Computed values

Q: What does DFT-r2SCAN give for La12Co6Al (Im-3, cubic)?
A: The electrons per atom (filled shells, La 5d) is 2.3, the band centre from the Fermi level (filled shells, La 5d) is -1.47 eV, the electrons per atom (filled shells, La 4f) is 0.2, the band centre from the Fermi level (filled shells, La 4f) is -1.14 eV, the electrons per atom (filled shells, Co 3d) is 7.9 and the band centre from the Fermi level (filled shells, Co 3d) is -1.70 eV.

Task: estimate the DFT-r2SCAN result for Na2Zn2S3 (C2/c, monoclinic).
Answer: mean Bader basin volume (Na) 9.5 Å³, mean Bader basin volume (Zn) 13.4 Å³ and mean Bader basin volume (S) 32.1 Å³

Q: What does DFT-r2SCAN give for Y2Ir5SnSi2 (P4/mbm)?
A: The resistivity times mean free path along worst axis is 62.7 ×10⁻¹⁶ Ω m².

Q: What does r²SCAN+rVV10 give for Cs4PbCl6 (R-3c, rhombohedral)?
A: The distance to the next valence band is 0.00 eV.

Task: estimate the r²SCAN shifted to the HSE06 gap result for Ba3CaGe2O8 (P-3m1).
Answer: refractive index at 589 nm (across c) 1.82 and refractive index at 589 nm (along c) 1.88

Measurements on MgS (Fm-3m) find a bulk modulus of 78.9 GPa (powder, high-pressure equation of state).
Q: What does DFT-r2SCAN give for MgS (P63mc, hexagonal)?
A: The bulk modulus is 60 GPa.

Q: What does DFT-r2SCAN give for Ag5Al2F12 (C2/m, monoclinic)?
A: The net magnetic moment is 0.00 μB per atom.

Q: What does DFT-r2SCAN give for AgSeF6 (Fm-3m, cubic)?
A: The volume is 17.8 Å³ per atom.

Task: estimate the r²SCAN+rVV10 result for C8H10N4NiO6 (P21/c).
Answer: electron density of states mass 16 m_e, effective density of conduction states at 300 K 1.6e+21 per cm³, distance to the next conduction band of its spin 0.08 eV, hole density of states mass 21 m_e, effective density of valence states at 300 K 2.5e+21 per cm³ and distance to the next valence band of its spin 0.24 eV

Q: What does r²SCAN+rVV10 give for C6H14N2O9 (C2/c)?
A: The mean Bader basin volume (C) is 6.2 Å³, the mean Bader basin volume (H) is 3.2 Å³, the mean Bader basin volume (O) is 17.4 Å³ and the mean Bader basin volume (N) is 12.9 Å³.

Q: What does r²SCAN+rVV10 give for CsCoScSe3 (Cmcm, orthorhombic)?
A: The volume is 27.0 Å³ per atom.

Task: estimate the DFT-r2SCAN result for Y6C2NTe3 (C2/m).
Answer: wavelength (dip in reflectance) 440 nm and reflectance (dip in reflectance) 26 %

Q: What does DFT-r2SCAN give for Ta6Co7 μ phase?
A: The states at Fermi level with spin-orbit coupling is 0.84 per eV per atom and the cohesive energy with spin-orbit coupling is 6.09 eV/atom.

Q: What does DFT-r2SCAN give for Mn4As6S3 (R3m, rhombohedral)?
A: The states at the Fermi level per eV per atom of its element (Mn 3d) is 0.33, the states at the Fermi level per eV per atom of its element (As 4s) is 0.047, the states at the Fermi level per eV per atom of its element (As 4p) is 0.20 and the states at the Fermi level per eV per atom of its element (S 3p) is 0.27.

Q: What does r²SCAN+rVV10 give for Li(NH3)B3H8 (Cc, monoclinic)?
A: The bulk modulus is 10 GPa.

Task: estimate the DFT-r2SCAN result for Hf2NiRh (P21/m, monoclinic).
Answer: states at the Fermi level per eV per atom of its element (Hf 5d) 0.73, states at the Fermi level per eV per atom of its element (Ni 3d) 0.29 and states at the Fermi level per eV per atom of its element (Rh 4d) 0.20

Q: What does DFT-r2SCAN give for YMgAu4 (C2/m, monoclinic)?
A: The permittivity at 633 nm (ε1) is -7.0 and the permittivity at 633 nm (ε2) is 22.

Q: What does DFT-r2SCAN give for NbMo5 (Cmmm)?
A: The colour CIELAB (L*) is 82, the colour CIELAB (a*) is 0.00, the colour CIELAB (b*) is 0.00 and the colour CIELAB (C*) is 1.

Q: What does r²SCAN+rVV10 give for BaAuSb2 (Cmcm, orthorhombic)?
A: The volume is 29.8 Å³ per atom.

Q: What does DFT-r2SCAN give for ScPd9In2 (P4/mmm, tetragonal)?
A: The volume is 15.9 Å³ per atom.

Experimentally, LiTaO3 (R3c) has a smallest direct gap of 4.9 eV (298 K) and a band gap of 4.71 eV (UV absorption edge).
Task: estimate the DFT-HSE06 result for LiTaO3 (R3m, rhombohedral).
Answer: calculated least direct gap 5.60 eV, calculated band gap with spin-orbit coupling 4.49 eV and calculated least direct gap with spin-orbit coupling 5.48 eV

Q: What does DFT-r2SCAN give for Ti2RhSi2 (P4/mbm)?
A: The colour CIELAB (L*) is 77, the colour CIELAB (a*) is -1, the colour CIELAB (b*) is -1 and the colour CIELAB (C*) is 2.

Q: What does DFT-r2SCAN give for ZrMn3P2 (C2/m, monoclinic)?
A: The volume is 13.6 Å³ per atom.

Q: What does DFT-r2SCAN give for YAg6Al4 (P-6m2, hexagonal)?
A: The field gradient Vzz (Y) is -3.03 ×10²¹ V/m² and the field gradient's asymmetry (Y) is 0.00.